## tetragonal O5 Sn1 W1 in No. 107, P = 15 GPa
PBEsol results
calculated E_g: 1.57 eV

## Mg3PAs in Pmm2, +3% biaxial strain in the (001) plane
r2SCAN results
total energy per atom referenced to zero strain: 14.85 meV/atom
mean in-plane stress (negative in compression): 3.380 GPa

## orthorhombic Li3 Se2 Ta1 Te2 in No. 35
PBEsol results
lowest zone-center optical phonon frequency (negative if imaginary): 35.78 cm⁻¹

## tetradymite-type Sb2SeTe2 in R-3m, +1.6% biaxial strain in the (0001) plane, other dimensions held
vdW-DF-C09 results
remark: without LO-TO splitting
highest optical phonon frequency at Γ: 173 cm⁻¹
observed: unstrained Sb2SeTe2 (rhombohedral tetradymite-type, R-3m): highest zone-centre phonon 168 cm⁻¹ (300 K, polarised micro-Raman)